Volume, by material and method

### Tm3Cu4Sn4 (C2/m)
| source | value | notes |
|---|---|---|
| r2SCAN | 19.92 Å³/atom | calculated |
| expt. | 19.97 Å³/atom | diffraction |

### Li3Fe2(AsO4)3 (P21/c)
| source | value | notes |
|---|---|---|
| r2SCAN+U | 11.82 Å³/atom | calculated |
| expt. | 11.73 Å³/atom | diffraction |

### mozartite CaMnSiO4(OH)
| source | value | notes |
|---|---|---|
| r2SCAN+U | 10.26 Å³/atom | calculated |
| expt. | 10.16 Å³/atom | 100 K, diffraction |

### PrCoO3 (Pnma)
| source | value | notes |
|---|---|---|
| r2SCAN+U | 11.39 Å³/atom | calculated |
| expt. | 10.89 Å³/atom | diffraction |